Simulation summary

Calculations on K3FeO4 [I4/mmm] with DFT (LDA) yield a highest spin magnetic moment among all atomic sites of 2.836 Bohr magnetons.

With DFT (LDA), we obtain for Zr3IrCoNiAl3 [P-6] a theoretical bandgap of 0.0 eV.

With DFT (PBEsol), we obtain for CaCrS2 [P4/nmm] a formation enthalpy of -1.1 eV/atom.

With PET-MAD-S 1.6 (machine-learned potential), we obtain for InGa4N2As3 [R3m] (-1.2% uniaxial strain along [11-20]) a cell volume per atom of 19 Å^3/atom.

In the lab, unstrained CdTe (zincblende, F-43m) shows a hole mass of 0.66 m_e. With MVS, we obtain for cadmium(II) telluride (CdTe) [P42/mnm] (+2.25% shear strain between [001] and [110]) a directionally averaged hole effective mass (harmonic mean) of 0.467 mₑ.

Calculations on Cu3Au-type TaIr3 with hybrid DFT (HSE06) yield an elastic modulus C44 of 293.6 GPa, a Poisson's ratio νH in the Hill approximation of 0.225, a polycrystalline longitudinal sound velocity of 5.683 km s⁻¹, a transverse sound velocity vt of the polycrystalline aggregate of 3.386 km s⁻¹ and a Debye temperature from elastic constants of 456.1 K.

When C3H6N8 (P-1) is measured, the volume is 8.57 Å³/atom (150 K, diffraction). With HSE06+D3(BJ), we obtain for C3H6N8 [P-1] a cell volume per atom of 9 Å^3/atom.

With DFT (r2SCAN), we obtain for Sr2CdZnO2Te2 [P3m1] a bulk elastic modulus of 50 GPa.